DFT results

CaCu5-type SrCu5 (#191)
functional: r2SCAN meta-GGA
formation energy per atom: 0.0 eV/atom

Cu5Au6 (Immm)
functional: DFT-LDA
G: 41 GPa
elastic modulus: 115 GPa

La2WN3 (#12), neutral nitrogen vacancy
functional: r2SCAN meta-GGA
net moment change per monovacancy (ΔM_vac): 0.82 Bohr magnetons

Sc2PtSi3 (#11)
functional: r2SCAN meta-GGA
Wulff-averaged surface energy: 1.234 J/m^2
percentage of total facet area from the dominant form in the equilibrium morphology: 22 %
Wulff shape flatness: 1.36
elongation of the Wulff shape: 1.07
sphericity of the Wulff shape: 0.93
formation energy of a 5 nm nanoparticle: -0.708 eV/atom

corundum-type Mg4Ta2O9 (#165)
functional: r²SCAN+rVV10
bulk modulus K: 167 GPa

zincblende boron phosphide (#216)
functional: r2SCAN meta-GGA
temperature derivative of the energy gap near 300 K at constant lattice parameters, from r2SCAN lattice dynamics: -0.137 meV/K

Cu2ZnSiTeS3 (Cm), (010) surface
functional: r2SCAN meta-GGA
surface formation energy: 0.5 J/m^2

Ge2Se3 (#14)
functional: r²SCAN+rVV10
net spin moment: 0.0 μ_B/atom

fcc osmium
functional: r2SCAN meta-GGA
mean atomic volume: 14 A^3/atom
measured: Os (P63/mmc): volume = 13.99 Å³/atom (diffraction)

Nb15MoB16 (#35)
functional: r2SCAN meta-GGA
D_calc: 7.61 g/cm3
formation energy ΔE_cp relative to the most competing phases: 0 meV atom⁻¹
atomization energy per atom: 7.12 eV/atom
density of states at the Fermi level: 0.26 per eV per atom

YCoSn (#62)
functional: r2SCAN meta-GGA
average energy of a set of vacancies: 1.54 eV

neodymium chromate(V) (#141)
functional: PBE0
remark: 4f moments left out
net spin moment: 0.0 μ_B/atom

PbSnS3 (Pnma)
functional: r²SCAN+rVV10
formation energy per atom: -0.6 eV/atom

RhSn2(110) (#140)
functional: RPBE
DFT-RPBE adsorption energy E_ads of H: 0.00 eV
E_ads of OH (RPBE): 0.29 eV
energy of adsorption of H minus that of OH using the Hammer–Hansen–Nørskov revised PBE (RPBE) functional: -0.29 eV

rucklidgeite (PbBi2Te4), NSP calculation
functional: r²SCAN+rVV10
mean atomic volume: 35 A^3/atom

YGe5 (#63)
functional: r2SCAN meta-GGA
net spin moment: 0.0 μ_B/atom